Crystal	Space group	Case	Theory	Remark	Result	experiment
Ti2Ta3Nb3	Immm, no. 71	-	SG4	-	E_form 0.0 eV per atom	-
UAuP2	I4/mmm, no. 139	-	hybrid DFT (HSE06)	doubtful	net magnetization 0.5 Bohr magnetons per atom	-
Si4C3Ge	Pm, no. 6	applied [100]–[010] shear of +1.2%	PET-OMat-S (machine-learned potential)	-	strain energy Es 0.526 meV per atom; shearing stress (τ) 1.115 GPa	-
TaRh	P4/mmm, no. 123	-	DFT-PBEsol	-	E_form -0.5 eV per atom	-
ilmenite-type nickel titanate	-	+2% [0001] uniaxial strain, lateral dimensions fixed	hybrid DFT (HSE06)	-	net magnetization 0.4 Bohr magnetons per atom	unstrained NiTiO3 (R-3): saturation moment per atom = 0.446 μB (in a saturating field, 1.5 K, pulsed-field magnetisation)
C4Si	R3m, no. 160	under uniaxial strain of -2.4% in the [0001] direction	PET-MAD-S 1.6+D3(BJ) (machine-learned potential)	-	V/N 7 Å³ per atom	-
FePt6Ni	P4/mmm	-1% biaxial strain in the (001) plane	DFT-PBEsol	-	V/N 14 Å³ per atom	-
HfWTi3C5	R3m	-	DFT (r2SCAN)	-	average DOS within approximately ±0.2 eV of the Fermi level 0.217 states/eV per atom	-
CoV2S6	C2/m	-	MS-PBEl	-	average DOS within approximately ±0.2 eV of the Fermi level 0.601 states/eV per atom	-
Ta4Pt5Pd	P4/mmm	+4.5% uniaxial strain along [100], other dimensions held	hybrid DFT (HSE06)	-	average DOS within approximately ±0.2 eV of the Fermi level 0.561 states/eV per atom; uniaxial stress (tension positive) 15.73 GPa	-
LiAlW2O8	P-3m1	-	DFT-PBEsol	-	V/N 13 Å³ per atom	-
RhNi2Cu5	C2/m, no. 12	-	SCAN	doubtful: it includes the strain energy of another functional's geometry	E_form 0.1 eV per atom	-
SbTlF6	R-3	-	DFT (r2SCAN)	-	D_calc 5.129 g cm⁻³; average nearest-neighbour interatomic distance 2.015 Å; c-axis lattice parameter 15.88 Å; Sb-site bond length averaged over the 6 nearest neighbours 1.898 Å	c = 7.95 Å (powder X-ray diffraction)
In3Al2Sb3As2	Cm	-2% biaxial strain in the (001) plane	DFT (r2SCAN)	-	calculated VBM–CBM gap 0.5 eV	-
Zr4N2O5	I4cm, no. 108	-	DFT-PBEsol	-	εs 27	-
Co4Fe3Ni	P-4m2, no. 115	at p = 6 GPa	DFT-PBEsol	-	net magnetization 1.8 Bohr magnetons per atom	-
SnPb4S3Se2	I4/mmm, no. 139	-	MGGAC	-	calculated VBM–CBM gap 0.4 eV	-
C2MgN2Se2	P2_1/c, no. 14	at p = 1.5 GPa	HSE06+D3	-	cell length a 5.447 Å; lattice parameter b 3.783 Å; c-axis lattice parameter 12.39 Å; D_calc 3.049 g cm⁻³; average nearest-neighbour interatomic distance 1.470 Å; minimum first-shell coordination distance d_min of C 1.163 Å	-
Ti2Ni4AlGa	P4/mmm, no. 123	-	DFT (LDA)	doubtful: it relaxed to a cell whose proportions differ from the given one's by over 8%	E_form -0.5 eV per atom	-
Cu3ClI2	Imm2	-	DFT-PBEsol	-	lowest q = 0 optical phonon frequency ν_opt (minus sign if imaginary) 40.67 cm^-1	-
silver dicyanamide (AgC2N3)	Pnma, no. 62	(001) plane strained biaxially by +3%	DFT (r2SCAN)	-	cell length a 16.53 Å; lattice parameter b 3.612 Å; c-axis lattice parameter 6.002 Å; D_calc 3.224 g cm⁻³; average nearest-neighbour interatomic distance 1.341 Å; minimum first-shell coordination distance d_min of Ag 2.077 Å	AgC2N3 (Pnma): a = 16.133, b = 3.612, c = 5.983 Å (diffraction, on the paper's own axes)
InGaAl8As4P6	Pm, no. 6	-	hybrid DFT (HSE06)	-	minimum first-shell coordination distance d_min of Al 2.352 Å; longest Al–neighbour distance in the first coordination sphere 2.466 Å	-
LuGa2	P6/mmm, no. 191	-	DFT-PBEsol	-	lowest q = 0 optical phonon frequency ν_opt (minus sign if imaginary) 54.52 cm^-1	-
C12H12N2Te2	P-1, no. 2	-	r²SCAN0	-	calculated VBM–CBM gap 3.0 eV	-